Formula  Space group  Functional  V/N [Å3/atom]  experiment
Ni₂Pd₃  C2/c, No. 15  DFT-r2SCAN  13.5  -
rubidium thulium double tungstate  P3̄m1, No. 164  DFT-HSE06  20.2  -
Bi2Te3-type diindium tritelluride  -  r²SCAN+rVV10  30.9  In2Te3 (F-43m): volume = 35.18 Å³/atom (diffraction)
Cu12SnVAs2S16  I-42m  DFT-r2SCAN  18.3  -
Dy₃Co₂Si₃  Cmcm, No. 63  DFT-r2SCAN  18.1  -
O3-NaScO₂  -  r²SCAN+rVV10  11.5  volume = 11.77 Å³/atom (diffraction)
gamma-lithium metaborate  -  DFT-r2SCAN  7.1  LiBO2 (P21/c): volume = 9.26 Å³/atom (diffraction)
HfTi2MnCo8  R3m  DFT-r2SCAN  12.7  -